Computed values

HfNbCSn [P-3m1]; PET-OMAD-S (machine-learned potential) (remark: without LO-TO splitting); highest Γ-point phonon frequency 613 cm-1
ordered Ga0.25Al0.75P0.75Sb0.25 [R3m]; GFN1-xTB (tight binding) (remark: without LO-TO splitting); highest Γ-point phonon frequency 382 cm-1
ordered InP0.5As0.5 [P-4m2]; GFN1-xTB (tight binding) (remark: without LO-TO splitting); highest Γ-point phonon frequency 326 cm-1
La4AsTe3 [Cmmm]; HSE (remark: without LO-TO splitting); highest Γ-point phonon frequency 175 cm-1
Tl4IrS4 [C2/m]; GGA-PBEsol (remark: without LO-TO splitting); highest Γ-point phonon frequency 345 cm-1
PdCuSn6 [R-3]; GGA-PBEsol (remark: without LO-TO splitting); highest Γ-point phonon frequency 203 cm-1
CsNaPdSe2 [Imm2]; GGA-PBEsol (remark: without LO-TO splitting); highest Γ-point phonon frequency 239 cm-1
Ca2OF2 [P-3m1]; GGA-PBEsol (remark: without LO-TO splitting); highest Γ-point phonon frequency 403 cm-1
Co6Pd2Sn3Sb [Pmm2]; MACE-MPA-0 (machine-learned potential) (remark: without LO-TO splitting); highest Γ-point phonon frequency 228 cm-1
MgLa2HfO6 [R-3]; MACE-MPA-0 (machine-learned potential) (remark: without LO-TO splitting); highest Γ-point phonon frequency 685 cm-1
Hf2MnFeIr2Al2 [P-4m2]; r2SCAN+rVV10 (remark: doubtful; without LO-TO splitting); highest Γ-point phonon frequency 318 cm-1
gray As, under uniaxial strain of +2% in the [1-100] direction, other dimensions fixed; vdW-DF3-opt2 (remark: without LO-TO splitting); highest Γ-point phonon frequency 238 cm-1 [experimental value: unstrained As (R-3m): highest zone-centre phonon = 257 cm⁻¹ (A1g mode, crystalline arsenic, Raman)]
tetragonal SrTiO3 [I4/mcm]; GGA-PBEsol (remark: without LO-TO splitting); highest Γ-point phonon frequency 819 cm-1 [experimental value: SrTiO3 (cubic perovskite, Pm-3m): highest zone-centre phonon = 544 cm⁻¹ (single crystal, 300 K, infrared ellipsometry)]
KP6 [Pm-3m]; HSE (remark: without LO-TO splitting); highest Γ-point phonon frequency 681 cm-1
PbFCl-type BaFI; GGA-PBEsol (remark: without LO-TO splitting); highest Γ-point phonon frequency 244 cm-1
In4NPAs2 [P3m1]; PET-MAD-S 1.6 (machine-learned potential) (remark: without LO-TO splitting); highest Γ-point phonon frequency 515 cm-1